* fcc Ir in Fm-3m, (311) surface, 6.9 Å film: v2-sregTM calculated E_gap 0.00 eV; vs measured: bulk Ir (Fm-3m): band gap 0 eV (a metal, no gap)
* (10-10) O3-LiMoO2 surface, film 8.0 angstroms in thickness: HSE12s (remark: doubtful: the run may have ended in a false, metastable or unconverged electronic or spin state) calculated E_gap 0.00 eV
* (110) orthorhombic SrCaMgP2 surface in Cmc21, film 8.2 angstroms in thickness: TASK calculated E_gap 2.28 eV
* Bi2Te3-type indium(III) telluride in R-3m, atomically thin sheet, 3-layer-thick film: r2SCAN calculated E_gap 0.00 eV; vs measured: bulk In2Te3 (α, F-43m): band gap 1.1 eV (298 K)